Formula & Symmetry & Case & measured & Functional & Result \\
\hline
Ag1 La2 O1 P2 & C2/m & Cd_Ag center, 1-in-6 replacement & - & r²SCAN & length of lattice vector a 15.23 angstrom; unit cell dimension b 4.345 angstrom; c-axis length 10.27 angstrom; average distance from the impurity site to the 3 nearest atoms 2.538 angstrom; per-atom volume change ΔV/V0 0.365 % \\
Cu1 La3 & Pnma & - & - & r²SCAN & length of lattice vector a 7.151 angstrom; unit cell dimension b 10.47 angstrom; c-axis length 6.729 angstrom \\
SiO2 & C2 & C substituting for Si (site 1 of 4), 25% C & - & GGA-PBEsol & length of lattice vector a 7.028 angstrom; unit cell dimension b 11.16 angstrom; c-axis length 4.650 angstrom; average distance from the impurity site to the 4 nearest atoms 1.385 angstrom; per-atom volume change ΔV/V0 -18.12 % \\
BeH2O2 & P212121 & - & a = 4.536, b = 4.632, c = 7.038 Å (245 K, diffraction, on the paper's own axes) & HSE & length of lattice vector a 4.523 angstrom; unit cell dimension b 4.651 angstrom; c-axis length 6.967 angstrom \\
Fe1 Mo1 Ni1 Rh1 & I4̄m2 & - & - & GGA-PBEsol & length of lattice vector a 3.642 angstrom; c-axis length 7.533 angstrom; crystal density 10.42 g cm⁻³; mean distance to the closest neighbouring atom 2.575 angstrom; minimum interatomic distance 2.575 angstrom \\
Pt1 S7 Se1 Sn3 & Cm & Sb_Sn center (next to 6 S), 1-in-6 replacement & - & r²SCAN & length of lattice vector a 12.62 angstrom; unit cell dimension b 7.442 angstrom; c-axis length 7.295 angstrom; average distance from the impurity site to the 6 nearest atoms 2.635 angstrom; per-atom volume change ΔV/V0 0.435 % \\
Al5 As6 In2 Sb1 & R3m & - & - & r²SCAN & length of lattice vector a 4.138 angstrom; c-axis length 71.45 angstrom \\
Al5 As5 In1 P1 & Cm & - & - & r²SCAN & length of lattice vector a 17.60 angstrom; unit cell dimension b 4.042 angstrom; c-axis length 8.072 angstrom; crystal density 3.894 g cm⁻³; mean distance to the closest neighbouring atom 2.440 angstrom; β angle of the conventional unit cell 103.3 deg \\
CrPdAs & P-62m & P substituting for As (next to 6 Cr and 3 Pd), 11.1% P & - & r²SCAN & length of lattice vector a 6.603 angstrom; c-axis length 3.674 angstrom; average distance from the impurity site to the 9 nearest atoms 2.498 angstrom; per-atom volume change ΔV/V0 -1.034 % \\
As5 In5 Sb1 Zn1 & Fmm2 & pair in the far arrangement & - & r²SCAN & length of lattice vector a 8.678 angstrom; unit cell dimension b 8.551 angstrom; c-axis length 36.69 angstrom; shortest Zn–Zn distance 7.225 angstrom \\
Au3 Sb2 & Ibam & - & - & r²SCAN & length of lattice vector a 6.695 angstrom; unit cell dimension b 11.42 angstrom; c-axis length 5.895 angstrom; crystal density 12.29 g cm⁻³; mean distance to the closest neighbouring atom 2.757 angstrom; minimum interatomic distance 2.725 angstrom \\
Ti2Ir2Co2ZnIn & P-4m2 & Li substituting for Zn, 1 in 4 & - & r²SCAN & length of lattice vector a 4.300 angstrom; c-axis length 6.121 angstrom; average distance from the impurity site to the 8 nearest atoms 2.582 angstrom; per-atom volume change ΔV/V0 -0.491 % \\
L12 VRh₃ & - & Mo_V center, 1-in-8 replacement & - & r²SCAN & length of lattice vector a 3.781 angstrom; average distance from the impurity site to the 12 nearest atoms 2.685 angstrom; per-atom volume change ΔV/V0 0.577 % \\
Al5 Co2 & P6₃/mmc & Sn_Al center (next to 6 Al and 6 Co), 1-in-20 replacement & - & r²SCAN & length of lattice vector a 7.692 angstrom; c-axis length 7.533 angstrom; average distance from the impurity site to the 12 nearest atoms 2.652 angstrom; per-atom volume change ΔV/V0 2.586 % \\
ordered LaHf₀.₅Zr₀.₅Pt & Ibam & - & - & r²SCAN & length of lattice vector a 6.691 angstrom; unit cell dimension b 13.78 angstrom; c-axis length 6.689 angstrom; crystal density 10.10 g cm⁻³; mean distance to the closest neighbouring atom 2.783 angstrom; minimum interatomic distance 2.694 angstrom \\
AlB2-type ScB2 & P6/mmm & C substituting for B, 1 in 16 & - & r²SCAN & length of lattice vector a 3.117 angstrom; c-axis length 3.529 angstrom; average distance from the impurity site to the 3 nearest atoms 1.770 angstrom; per-atom volume change ΔV/V0 -1.548 % \\
Ge1 Rh2 Si1 Sr1 & Cmme & - & - & r²SCAN & length of lattice vector a 6.019 angstrom; unit cell dimension b 6.031 angstrom; c-axis length 9.944 angstrom \\
Ir1 Ta8 & I4/mmm & - & - & r²SCAN & length of lattice vector a 9.727 angstrom; c-axis length 3.321 angstrom \\
Fe8 Mn3 Si5 & Pm3̄m & - & - & GGA-PBEsol & length of lattice vector a 5.506 angstrom \\
PdGeSe3 & C2/m & - & - & r²SCAN+rVV10 & length of lattice vector a 14.76 angstrom; unit cell dimension b 3.635 angstrom; c-axis length 9.469 angstrom \\
As4 Ga2 Mg1 Sn1 & I4̄2m & - & - & HSE & length of lattice vector a 5.846 angstrom; c-axis length 11.76 angstrom; crystal density 4.810 g cm⁻³; mean distance to the closest neighbouring atom 2.511 angstrom; mean separation ⟨d⟩ between gallium and its 4 closest neighbors 2.484 angstrom \\
Ga2 Ge1 Mg1 N4 & I4̄2m & S_N center, dopant: S, 5% & - & r²SCAN & length of lattice vector a 4.632 angstrom; c-axis length 8.942 angstrom; average distance from the impurity site to the 4 nearest atoms 2.301 angstrom; per-atom volume change ΔV/V0 4.010 % \\
Ca5GaGe2 & I4/mcm & Sn substituting for Ga, 1 in 4 & - & r²SCAN & length of lattice vector a 7.771 angstrom; c-axis length 14.98 angstrom; average distance from the impurity site to the 8 nearest atoms 3.351 angstrom; per-atom volume change ΔV/V0 0.578 % \\
stannite Cu₂CdSiTe₄ & - & W_Cu center, dopant: W, 25% & - & r²SCAN & length of lattice vector a 6.188 angstrom; c-axis length 12.14 angstrom; average distance from the impurity site to the 4 nearest atoms 2.604 angstrom; per-atom volume change ΔV/V0 3.809 % \\